{"compound": "orthorhombic Hf2 N4 Nb1 Ti1", "space_group": "Pmn21", "system": "(001) biaxial strain, ε = +1%", "method": "PET-OMAD-S (machine-learned potential)", "volume per atom [Å³/atom]": 11}
{"compound": "trigonal In3 P4 Tl1", "space_group": "P3m1", "method": "SevenNet-0 (machine-learned potential)", "bulk elastic modulus [GPa]": 54}
{"compound": "hexagonal Mg1 Na2 Sn1", "space_group": "P63/mmc", "method": "GGA-PBEsol", "theoretical density [g/cm^3]": 2.887, "avg. NN distance rNN [Å]": 3.091, "lattice parameter along the a axis [Å]": 5.021, "length of lattice vector c [Å]": 9.956, "average of the 3 shortest interatomic distances from the Mg site [Å]": 2.899, "expt.": "a = 5.049, c = 10.095 Å (293 K, diffraction)"}
{"compound": "trigonal S5 Se1 Zr3", "space_group": "P3m1", "method": "PBE+D3(BJ)", "ΔHf [eV per atom]": -1.6}
{"compound": "tetragonal Eu1 Ni9 Si4", "space_group": "I4/mcm", "method": "PBE+U", "lattice parameter along the a axis [Å]": 7.827, "length of lattice vector c [Å]": 11.46}
{"compound": "orthorhombic Mo1 Se8 W3", "space_group": "Pmm2", "system": "+2.4% [010] uniaxial strain", "method": "HSE06@PBE", "computed energy gap [eV]": 1.4}
{"compound": "orthorhombic C1 Si1 Ta1", "space_group": "Fdd2", "system": "under an applied pressure of 1.5 GPa", "method": "GGA-PBE", "remark": "doubtful", "unit-cell edge length b [Å]": 7.282, "average of the 3 shortest interatomic distances from the Ta site [Å]": 2.262}
{"compound": "La2YScO6", "space_group": "Amm2", "method": "GGA-PBEsol", "longest La–neighbour distance in the first coordination sphere [Å]": 2.604}
{"compound": "Pd (palladium)", "method": "GGA-PBE", "bulk elastic modulus [GPa]": 167, "expt.": "bulk modulus 189 GPa (isothermal)"}
{"compound": "hexagonal Ga1 In2 O6 Sc1", "space_group": "P-6m2", "system": "under an applied pressure of 2 GPa", "method": "GGA-PBE", "lattice parameter along the a axis [Å]": 3.415, "length of lattice vector c [Å]": 12.36, "theoretical density [g/cm^3]": 5.859, "avg. NN distance rNN [Å]": 2.051, "shortest In nearest-neighbour distance [Å]": 2.221, "longest In–neighbour distance in the first coordination sphere [Å]": 2.240}
{"compound": "orthorhombic Ga2 In1 N4 Y1", "space_group": "Pmmm", "method": "GGA-PBEsol", "volume per atom [Å³/atom]": 12}
{"compound": "RbKMnF4", "space_group": "I4mm", "system": "+1.5% biaxial strain in the (100) plane", "method": "SevenNet-0+D3(BJ) (machine-learned potential)", "E_strained − E_unstrained [meV/atom]": 1.993, "average in-plane stress (σxx + σyy)/2 (tensile > 0) [GPa]": 1.169}
{"compound": "monoclinic Se4 Sn1 Ti1", "space_group": "P2/m", "system": "(100) biaxial strain, ε = -3%", "method": "PBE+D3(BJ)", "density of electronic states g(E) within roughly 0.2 eV on either side of the Fermi level [states/eV per atom]": 0.251, "E_strained − E_unstrained [meV/atom]": 13.53, "average in-plane stress (σxx + σyy)/2 (tensile > 0) [GPa]": -3.189}
{"compound": "Mn", "space_group": "Im-3m", "system": "at 3 GPa", "method": "GGA-PBEsol", "lattice parameter along the a axis [Å]": 2.747, "theoretical density [g/cm^3]": 8.799, "avg. NN distance rNN [Å]": 2.379, "shortest Mn nearest-neighbour distance [Å]": 2.379, "longest Mn–neighbour distance in the first coordination sphere [Å]": 2.379, "volume change [%]": -1.078, "expt.": "Mn (I-43m) at ambient pressure: density 7.43 g/cm³"}
{"compound": "monoclinic Hf2 O8 Ti1 Zr1", "space_group": "Pm", "method": "GGA-PBE", "remark": "doubtful", "CBM effective mass [m₀]": 3.29}
{"compound": "tetragonal CuSe (copper monoselenide)", "space_group": "P42/mmc", "method": "GGA-PBE", "density of electronic states g(E) within roughly 0.2 eV on either side of the Fermi level [states/eV per atom]": 0.362, "Fermi velocity averaged over the Fermi surface [10⁵ m/s]": 7.185}
{"compound": "cubic Ga3 Lu1", "space_group": "Pm-3m", "system": "+3% [111] uniaxial strain", "method": "GGA-PBE", "density of electronic states g(E) within roughly 0.2 eV on either side of the Fermi level [states/eV per atom]": 0.383, "Fermi velocity averaged over the Fermi surface [10⁵ m/s]": 7.767, "E_strained − E_unstrained [meV/atom]": 5.882, "stress along the uniaxial loading direction (positive for tension) [GPa]": 2.896}
{"compound": "monoclinic Co1 Ge2 Ni3 Si2", "space_group": "Pm", "method": "GGA-PBE", "volume per atom [Å³/atom]": 13}
{"compound": "D022 TaAl3", "space_group": "I4/mmm", "system": "-2% uniaxial strain along [110]", "method": "GGA-PBEsol", "average Poisson strain [%]": 0.275}
{"compound": "hexagonal HfC (hafnium monocarbide)", "space_group": "P63mc", "system": "(0001) biaxial strain, ε = -1.5%", "method": "GW (G₀W₀@PBE)", "computed energy gap [eV]": 1.0}
{"compound": "monoclinic Al3 Ga2 In1 N6", "space_group": "Cm", "method": "PET-OMat-S (machine-learned potential)", "volume per atom [Å³/atom]": 12}
{"compound": "trigonal Al1 N3 Sc2", "space_group": "P-3m1", "system": "+1.6% strain along the [0001] axis, no transverse cell relaxation", "method": "GW (G₀W₀@PBE)", "computed minimum direct band gap [eV]": 2.855}
{"compound": "monoclinic Al3 In1 N4", "space_group": "Pm", "method": "GGA-PBEsol", "hole conductivity effective mass (directional harmonic mean) [m₀]": 0.695}
{"compound": "tetragonal HfSiTe (hafnium silicon telluride)", "space_group": "P4/nmm", "method": "revPBE", "density of electronic states g(E) within roughly 0.2 eV on either side of the Fermi level [states/eV per atom]": 0.156}